{"formula": "monoclinic Br2Cl3F3", "sg": "Cm", "case": "uniaxially strained by -3.6% along [010]", "xc": "r2SCAN+D4", "computed E_g^dir [eV]": 1.814}
{"formula": "Y2Sc2Al3N7", "sg": "R-3m", "case": "+1.8% shear strain between [1-100] and [0001]", "xc": "DFT-PBE", "mean nearest-neighbour distance [Å]": 2.193, "minimum first-shell coordination distance d_min of Y [Å]": 2.338, "longest Y–X distance (X = first-shell neighbor) [Å]": 2.366}
{"formula": "wurtzite GaP", "sg": "P63mc", "case": "+1.5% biaxial strain in the (0001) plane", "xc": "GFN1-xTB (tight binding)", "E_strain [meV/atom]": 4.767, "average of the two in-plane principal stresses (tension taken as positive) [GPa]": 2.188}
{"formula": "trigonal ordered Ga0.5Al0.5As0.5Sb0.5", "sg": "P3m1", "case": "under an applied pressure of 0.5 GPa", "xc": "HSE06@PBE", "computed E_g^dir [eV]": 0.895}
{"formula": "trigonal ordered NbS0.5SeTe0.5", "sg": "P3m1", "xc": "PBE+D3(BJ)", "average volume per atom [Å^3/atom]": 22}
{"formula": "moncheite (platinum ditelluride)", "xc": "optB88-vdW", "remark": "doubtful", "average Fermi velocity [10⁵ m/s]": 5.131}
{"formula": "tetragonal MoSiAs", "sg": "P4/nmm", "xc": "DFT-PBEsol", "computed band gap E_g [eV]": 0.0}
{"formula": "Cs2CuAlI6", "sg": "Fm-3m", "xc": "WC", "remark": "doubtful: it includes the strain energy of another functional's geometry", "E_form [eV/atom]": -1.1}
{"formula": "hexagonal VNbC2", "sg": "P-6m2", "case": "under an applied pressure of 15 GPa", "xc": "DFT (LDA)", "average volume per atom [Å^3/atom]": 10}
{"formula": "orthorhombic WHf3O8", "sg": "Cmmm", "xc": "DFT-PBEsol", "remark": "doubtful: it includes the strain energy of another functional's geometry", "E_form [eV/atom]": -3.1}
{"formula": "hexagonal tungsten disilicide", "xc": "DFT-PBE", "lattice parameter a [Å]": 4.612, "length of lattice vector c [Å]": 6.645, "ρ_calc [g/cm^3]": 9.768, "mean nearest-neighbour distance [Å]": 2.578, "minimum first-shell coordination distance d_min of W [Å]": 2.591, "longest W–X distance (X = first-shell neighbor) [Å]": 2.687, "experiment": "a = 4.61, c = 6.415 Å (hexagonal C40), density 10.12 g/cm³ (CrSi2 type (C40), X-ray density)"}
{"formula": "GaAlCO", "sg": "P3m1", "case": "at 10 GPa", "xc": "DFT-PBEsol", "lattice parameter a [Å]": 3.235, "length of lattice vector c [Å]": 4.966, "ρ_calc [g/cm^3]": 4.600, "mean nearest-neighbour distance [Å]": 1.884, "minimum first-shell coordination distance d_min of Al [Å]": 1.895, "longest Al–X distance (X = first-shell neighbor) [Å]": 1.918}
{"formula": "rhombohedral GeGa2Se2Te2", "sg": "R-3m", "xc": "DFT (LDA)", "DOS within ~0.2 eV of E_F [states/eV per atom]": 0.418}
{"formula": "MgZnO2", "sg": "P3m1", "case": "+1.5% biaxial strain in the (0001) plane", "xc": "rigid-ion Morse (force field)", "average volume per atom [Å^3/atom]": 12}
{"formula": "trigonal ordered Ta0.5Nb0.5N", "sg": "P3m1", "case": "under an applied pressure of 2.5 GPa", "xc": "DFT-PBEsol", "average volume per atom [Å^3/atom]": 13}
{"formula": "rutile iridium oxide", "case": "+0.5% (110) biaxial strain", "xc": "SCAN", "DOS within ~0.2 eV of E_F [states/eV per atom]": 0.494}
{"formula": "platinum dioxide", "case": "two-dimensional structure, +1.6% in-plane biaxial strain", "xc": "rSCAN", "E_vac − E_CBM [eV]": 5.5}
{"formula": "Ag2S", "sg": "Cmcm", "xc": "DFT (LDA)", "remark": "without LO-TO splitting", "top zone-centre optical mode [cm^-1]": 298}
{"formula": "stishovite (silica)", "sg": "P42/mnm", "case": "uniaxially strained by +1.5% along [100]", "xc": "DFT-PBE", "computed band gap E_g [eV]": 5.2, "experiment": "unstrained SiO2 (P42/mnm): optical gap 8.75 eV (single crystal, 290 K, optical absorption threshold)"}
{"formula": "rock-salt yttrium nitride", "sg": "Fm-3m", "case": "uniaxially strained by -1.5% along [110]", "xc": "DFT-PBE", "remark": "doubtful: the gap is so narrow that the bands may be crossed or inverted", "computed band gap E_g [eV]": 0.1, "experiment": "unstrained YN (Fm-3m): band gap 1.5 eV"}
{"formula": "hexagonal zinc selenide", "sg": "P6422", "xc": "DFT (LDA)", "m_e* [m₀]": 0.07, "experiment": "ZnSe (F-43m): electron mass 0.13 m_e"}
{"formula": "HfTiSe4", "sg": "Pc", "xc": "SevenNet-0 (machine-learned potential)", "E_form [eV/atom]": -1.1}
{"formula": "Pb2MgSe2Te", "sg": "P-3m1", "xc": "DFT-r2SCAN", "min. optical phonon freq. at Γ (imag. as negative) [cm^-1]": 48.14}
{"formula": "hexagonal YScH6O6", "sg": "P-6", "xc": "DFT-PBEsol", "m_e* [m₀]": 0.58}